According to HSE, SrCaFe4Ge4 in Cmmm has a magnetic moment per atom of 1.20 Bohr magnetons per atom.
At the r2SCAN+rVV10 level, FK2O2Ru in P-3m1, No. 164 shows a magnetic moment per atom of 0.17 Bohr magnetons per atom.
According to GGA-PBEsol, paramontroseite O2V (under +3.6% shear between [001] and [100]) has a magnetic moment per atom of 0.33 Bohr magnetons per atom.
According to HSE, FeO6OsSr in P312, No. 149 (remark: doubtful) has a magnetic moment per atom of 0.00 Bohr magnetons per atom.
At the MS2 level, MoNbSeTe3 in P3m1, No. 156 (remark: doubtful: a missing or small moment may come from starting with too little spin, or none) shows a magnetic moment per atom of 0.00 Bohr magnetons per atom.
At the r2SCAN-L level, CuFeSb in P4/nmm, No. 129 shows a magnetic moment per atom of 0.81 Bohr magnetons per atom. As measured, it has a saturation moment per atom of 0.5667 μB (polycrystal, 2 K, SQUID magnetometry).
At the HSE03 level, Co3Ge2Zn in P6/mmm, No. 191 shows a magnetic moment per atom of 0.63 Bohr magnetons per atom.
According to optB88-vdW+SOC, Au3Cr in Pm-3m, No. 221 has a magnetic moment per atom of 1.13 Bohr magnetons per atom.
According to GGA-PBEsol, CuAu-I-type MnPd (biaxially strained by +0.5% in the (001) plane) has a magnetic moment per atom of 0.00 Bohr magnetons per atom.
According to HSE, IrO4Pd in Cmmm, No. 65 (biaxially strained by +0.75% in the (001) plane) has a magnetic moment per atom of 0.23 Bohr magnetons per atom.
According to r²SCAN, FeNi5 in P-62m, No. 189 has a magnetic moment per atom of 1.09 Bohr magnetons per atom.
At the LDA+U level, HfVF6 in Fm-3m (on the lattice of HfNbF6) shows a magnetic moment per atom of 0.38 Bohr magnetons per atom.
According to r²SCAN, Cl2Fe2OS2Sr2 in I4/mmm, No. 139 (uniaxial strain ε = -1% along [001]) has a magnetic moment per atom of 0.89 Bohr magnetons per atom.
At the LDA level, antiperovskite Mn3InN in Pm-3m shows a magnetic moment per atom of 0.56 Bohr magnetons per atom. Experiment gives it a saturation moment per atom of 0.618 μB (perovskite, ferromagnetic, per Mn atom).
At the MS1 level, CrSiTe3 in R-3, No. 148 (uniaxial strain ε = +2.4% along [1-100]) shows a magnetic moment per atom of 0.60 Bohr magnetons per atom. In experiments on unstrained CrSiTe3 (layered van der Waals honeycomb, R-3), the saturation moment per atom is 0.6 μB (single crystal, 2 K, isothermal magnetization).
According to HSE, CsNaCrCl6 in P312 (on the lattice of CsNaMoCl6) has a magnetic moment per atom of 0.22 Bohr magnetons per atom.